First-principles data

Experiment gives LiNO3 (R-3c) a bulk modulus of 40 GPa. At the SevenNet-0 (machine-learned potential) level, LiNO3 in R-3c shows a bulk modulus K of 40 GPa. At the SevenNet-l3i5 (machine-learned potential) level, YSc3AlInAs6 in Pmm2 shows a formation enthalpy of -0.90 eV atom⁻¹. According to DFT-PBEsol, CoPt2NiAl4 in Amm2 (biaxially strained by +4.5% in the (001) plane) (remark: doubtful) has a largest Al–ligand distance in the first coordination shell of 3.107 angstrom. According to DFT-PBEsol, HfZrWMo3 in R3m (-1.5% biaxial strain in the (0001) plane) has a cell length a of 5.228 angstrom, a lattice parameter c of 13.30 angstrom, a crystallographic density Dx of 11.73 g/cm³, an average nearest-neighbor distance ⟨dNN⟩ of 2.777 angstrom, a shortest Hf–X distance (X in the first shell) of 3.069 angstrom and a largest Hf–ligand distance in the first coordination shell of 3.319 angstrom. According to DFT-PBE, ZnSiSb2 in R3m has an elastic tensor component C13 of 24.60 GPa, an elastic tensor component C33 of 82.70 GPa, an elastic tensor component C44 of 21.33 GPa, a polycrystalline Poisson's ratio ν (Hill average) of 0.329, a longitudinal wave speed cL in a polycrystal of 3.840 km/s and an aggregate shear-wave velocity VS of 1.937 km/s. At the optB88-vdW level, Pb2HfTiO6 in I4mm (at 5 GPa) (remark: doubtful) shows an electron effective mass of 0.86 m₀. According to DFT-PBEsol, Hf2Si in I4/mcm has a volume of 18.3 Å³ per atom. According to DFT-PBE, ordered AlAs0.5P0.5 in R-3m has a bulk modulus K of 91 GPa. Experimentally, unstrained SrSi2 (cubic, P4332) has a density of 3.35 g/cm³. At the DFT-PBEsol level, cubic SrSi2 (biaxially strained by +2.25% in the (001) plane) shows a crystallographic density Dx of 3.414 g/cm³, an average nearest-neighbor distance ⟨dNN⟩ of 2.661 angstrom, a shortest Si–X distance (X in the first shell) of 2.392 angstrom, a largest Si–ligand distance in the first coordination shell of 2.401 angstrom and a (001) out-of-plane strain of -2.440 %. According to vdW-DF, anatase HfO2 in I41/amd has an electron effective mass of 0.64 m₀. According to DFT-PBEsol, Cu3PTe4 in I-42m (biaxially strained by +2% in the (100) plane) has a volume of 25.4 Å³ per atom. According to r²SCAN+D4, AlBiO3 in R-3 (biaxially strained by +2.4% in the (0001) plane) has a volume of 14.3 Å³ per atom. Experiment gives unstrained Ta2O5 (Amm2) a band gap of 4.0 eV (powder, diffuse reflectance). According to HSE06@PBE, Ta2O5 in Pmmn (-2.25% uniaxial strain along [010], other dimensions held) has a calculated Eg^dir of 4.871 eV. According to rev-vdW-DF2, PbSi4C4Sn in P3m1 (biaxially strained by +2.4% in the (0001) plane) has a density of states within about 0.2 eV of the Fermi energy of 0.189 states/eV per atom and an average in-plane stress (tensile positive) of 7.280 GPa. In experiments on GeO2 (P42/mnm), the volume is 9.26 Å³/atom (diffraction). According to DFT-PBE, alpha-cristobalite GeO2 has a volume of 15.7 Å³ per atom. According to DFT (LDA), ReHfTe4 in P3m1 has a density of states within about 0.2 eV of the Fermi energy of 0.727 states/eV per atom, a spin polarization P close to the Fermi level of 27.96 % and a highest spin moment of any atom of 0.645 μ_B.